Computed values

MnP2SnSe6, ultrathin sheet; GGA-PBE; electron affinity: 4.1 eV
perovskite BaZrS3 in Pnma, (100) surface, 3.5 Å film; GGA-PBEsol; electron affinity: 4.1 eV
In6TeSSe4 in Cm, sheet, 2 layers; HSE06@PBE (remark: doubtful); electron affinity: 4.0 eV
scheelite-type yttrium arsenate(001) surface, 5.6 Å thick film; r²SCAN; electron affinity: 3.2 eV
calcium acetylide-I(110) surface in I4/mmm, 13.5 Å thick film; PBEsol+D3; electron affinity: 3.6 eV
lithium gallium telluride(11-20) surface in R3m, 19.8 Å thick film; PBEsol0; electron affinity: 4.4 eV
brookite titania(010) surface, 9.2 Å thick film; GGA-PBEsol; electron affinity: 5.3 eV [observed: TiO2 (rutile, P42/mnm): electron affinity 4 eV (single crystal, vacuum-reduced n-type, derived using Au work function 4.9 eV, Au Schottky barrier height)]
ScCu2GaO4(11-20) surface in P-3m1, 4.6 Å thick film; DFT-LDA; electron affinity: 4.0 eV
In2TeS, sheet; PBE+D3; electron affinity: 3.6 eV
stannic oxide, (001)-oriented film, thickness ≈ 8 Å, Se substituted for the outermost O; HSE06+D3(BJ); electron affinity: 5.1 eV
SiSn in P-6m2, (0001) surface, 20.9 Å film, hydrogen-capped; WC; electron affinity: 4.1 eV
hexagonal sodium antimonide(0001) surface in P6_3/mmc, 9.5 Å thick film; PBE+D3(BJ); electron affinity: 2.2 eV [observed: Na3Sb (hexagonal, P63/mmc): electron affinity 2.5 eV (n-type photocathode)]
GaAl2P3 in P3m1, (11-20) surface, 7.7 Å film; revPBE; electron affinity: 4.1 eV
B2 potassium chloride(110) surface, 16.3 Å thick film; GGA-PBEsol; electron affinity: 1.4 eV [observed: KCl (Fm-3m): electron affinity 0.38 eV (single crystal, additively coloured crystal with K colloids, 300-450 C, assuming metal work function 2.2 eV, electronic conductivity temperature dependence)]
Al2GaAs3(11-20) surface in P3m1, 4.0 Å thick film; GGA-PBE; electron affinity: 3.8 eV
rhombohedral indium sesquioxide(0001) surface, 4.9 Å thick film; GGA-PBEsol; electron affinity: 4.5 eV [observed: In2O3 (Ia-3): electron affinity 4.5 eV]
ScInAl2N4 in P3m1, (11-20) surface, 5.0 Å film; B3LYP; electron affinity: 2.9 eV
ordered Ga0.5Al0.5N(100) surface in Pmn2_1, 6.3 Å thick film; HSE06@PBE; electron affinity: 3.3 eV
gallium(II) sulfide in R-3m, ultrathin sheet, 1 monolayer; r²SCAN+D3(BJ); electron affinity: 3.6 eV
gamma-aluminium hydride(010) surface, 7.3 Å thick film; r²SCAN (remark: doubtful: the cells may differ in a second way, such as a distortion that only some of them made, so their differences needn't come from the stated change); electron affinity: 4.1 eV
hexagonal La2O3 in P-3m1, (001) surface, 6.0 Å film; HSE; electron affinity: 1.3 eV [observed: La2O3 (P-3m1): electron affinity 1.9 eV]
4H-tin(IV) sulfide, ultrathin sheet, 3L; PBEsol+D3(BJ) (remark: doubtful); electron affinity: 5.3 eV [observed: SnS2 (P-3m1): electron affinity 4.24 eV]
tetradymite-type Sb2SeTe2 in R-3m, ultrathin sheet, 3L; PBE+D3(BJ); electron affinity: 4.4 eV
chalcopyrite magnesium silicon nitride(110) surface, 9.8 Å thick film; DFT-LDA; electron affinity: 2.8 eV
ordered Hg0.2Zn0.8S(11-20) surface in R3m, 5.8 Å thick film; GGA-PBEsol; electron affinity: 4.0 eV
Sc3In2GaN6 in C2/m, (100) surface, 14.5 Å film; HSE (remark: doubtful: the step to a band edge, which was taken from another method's bands, may not hold here); electron affinity: 3.9 eV
indium monoselenide in R3m, ultrathin sheet, 3L; r²SCAN+D4; electron affinity: 4.5 eV [observed: InSe (layered, R3m): electron affinity 4.45 eV (few layers)]
TiGeO4(010) surface in Cmmm, 16.3 Å thick film; r²SCAN; electron affinity: 6.6 eV
InGa3P2As2(010) surface in Cm, 4.0 Å thick film; GGA-PBEsol; electron affinity: 3.7 eV
chalcopyrite LiInTe2 in I-42d, (110) surface, 6.9 Å film; GGA-PBE; electron affinity: 3.8 eV
ZnSnBr6 in R3, sheet, 3 layers; DFT-LDA (remark: doubtful); electron affinity: 5.6 eV
Rb5H4Cl(001) surface in I4/mmm, 12.4 Å thick film; PBE+D3(BJ); electron affinity: 0.8 eV